Computed values

Crystal; Space group; Case; Functional; Remark; Result; expt.
Nb4AlSiC2; P-6m2; Ge substituting for Si, 1 in 4; r²SCAN+SOC; -; substitution energy 0.13 eV; -
monoclinic Al6GaAs6Sb; Cm; neutral arsenic antisite on the aluminum site (site 2 of 6), 42-atom cell, from the pure elements; PBEsol; -; formation energy 1.99 eV; -
HfNbTi2C4; Cm; -; SevenNet-0 (machine-learned potential); -; volume 11.1 Å³/atom; -
Ba2In; Pnma; (010) surface, 8.8 Å film; LDA; doubtful: it includes the strain energy of another functional's geometry; surface energy 0.52 J/m2; -
Fe2B; I4/mcm; -; PBEsol; -; "density of states within about 0.4 eV of the Fermi level 0.874 states/eV per atom; spin polarisation near the Fermi level -4.79 %; largest spin moment on one atom 1.694 μB"; ordered moment 1.9 μB (tetragonal CuAl2-type, for Fe)
cubic PbSr3O4; Pm-3m; -; LDA; -; hole mass (harmonic mean over directions) 0.173 m_e; -
BaNiGa2; R-3m; (11-20) surface, 10.4 Å film; HSE06; -; theoretical band gap 0.00 eV; -
monoclinic Zn2CdBeS4; Cm; substitutional selenium on the sulfur site (site 1 of 8), 1 in 16; r2SCAN; -; substitution energy 0.40 eV; -
tetragonal Co5Rh2Ir; I4/mmm; -; BEEF-vdW; doubtful: it includes the strain energy of another functional's geometry; formation energy 0.06 eV/atom; -
tetragonal BiIn2Ni8; P4/mmm; substitutional gold on the nickel site (site 2 of 3), 1 in 32; PBEsol; -; density of states within about 0.4 eV of the Fermi level 0.985 states/eV per atom; -
CaNiSb2; P4/nmm; (100) surface, 10.8 Å film; PBEsol; -; surface energy 0.85 J/m2; -
cubic CoF2; Pa-3; neutral vacant fluorine site, 24-atom cell; HSE06; not the ground state; "net spin moment of the cell 23 μB; largest spin moment on one atom 2.745 μB"; -
hexagonal AlZn7; P-6m2; substitutional cadmium on the zinc site (site 3 of 3), 1 in 21; mTASK; -; density of states within about 0.4 eV of the Fermi level 0.183 states/eV per atom; -
scheelite ZrGeO4; -; substitutional iron on the germanium site, 1 in 8; PBEsol; -; "net spin moment of the cell 4 μB; largest spin moment on one atom 2.895 μB"; -
tetragonal ordered Hf0.5Ti2.5NbN4; I4/mmm; neutral vacant niobium site, 32-atom cell; N12; -; density of states within about 0.4 eV of the Fermi level 0.434 states/eV per atom; -
wolframite-type NbScO4; P2/c; substitutional lithium on the niobium site, 1 in 4; r²SCAN-L; -; "net spin moment of the cell 4 μB; largest spin moment on one atom 0.704 μB"; -
monoclinic AuScBaSe3; P21/m; (010) slab, 4.1 Å film; PBEsol; -; electron affinity 3.62 eV; -
Ta2Nb4Si5; C2/c; neutral Nb-on-Ta antisite, 44-atom cell; r2SCAN; -; "mean outward shift of the defect site's first shell of neighbours 0.000 Å; largest shift of a host atom 0.009 Å"; -
hexagonal GaZn2Rh; P63/mmc; neutral rhodium antisite on the gallium site, 32-atom cell; r2SCAN; -; density of states within about 0.4 eV of the Fermi level 0.355 states/eV per atom; -
rhombohedral NiPt3; R-3m; (11-20) slab, 8.2 Å film; PBEsol; -; surface energy 2.42 J/m2; -
tetragonal ZnRu3Si2; P4/mmm; (101) slab, 11.1 Å film; PBEsol; doubtful; density of states within about 0.2 eV of the Fermi level 0.660 states/eV per atom; -
Hf2ZnN; R-3m; (11-20) surface, 6.4 Å film; r²SCAN+SOC; -; density of states within about 0.2 eV of the Fermi level 0.626 states/eV per atom; -
double perovskite MoFeCa2O6; -; (010) slab, 8.3 Å film; PBEsol; -; work function 4.31 eV; -
monoclinic Ag4Rb2S3; C2/m; substitutional lead on the silver site (8-fold site), 6.25% Pb; LDA; -; theoretical gap between filled and empty levels 0.000 eV; -
RuI3; R-3; -; r²SCAN+rVV10; -; "lattice constant a 6.845 Å; lattice constant c 18.87 Å; density 6.269 g/cm³; mean distance to the nearest neighbour 2.667 Å; mean spacing of the layers 6.290 Å"; "a = 6.791, c = 19.026 Å (single crystal, 300 K, single-crystal X-ray diffraction); RuI3 (hexagonal, P63/mcm): density 6 g/cm³ (298 K)"
rock-salt ZnO; -; -; WC; -; "theoretical widest gap near the Fermi level 0.885 eV; theoretical gap between filled and empty levels 0.885 eV"; ZnO (P63mc): band gap 3.2 eV (300 K)
orthorhombic Zn12Co2IrRu; Fmm2; -; HSE06; -; formation energy -0.01 eV/atom; -
trigonal Hf2N; P-3m1; (10-10) slab, 8.3 Å film; r2SCAN; -; "mean distance to the nearest neighbour 2.193 Å; distance between the film's outermost nuclei 7.062 Å; shortest distance between two atoms 2.107 Å"; -
rhombohedral CuGePSe; R3m; substitutional antimony on the selenium site, 1 in 13; vdW-DF3-opt2; -; density of states within about 0.4 eV of the Fermi level 0.244 states/eV per atom; -
monoclinic ordered In0.75Ga0.25Te0.375Se0.375S0.25; Cm; -; PBEsol+D3; doubtful: it includes the strain energy of another functional's geometry; formation energy -0.44 eV/atom; -
monoclinic Sn2ZrS2Se4; Cm; sheet, 2 layers; HSE12s; doubtful; electron affinity 5.62 eV; -
tetragonal ordered CsKTe0.75Se0.25; I4mm; -; evGW0@r²SCAN; -; theoretical band gap 3.29 eV; -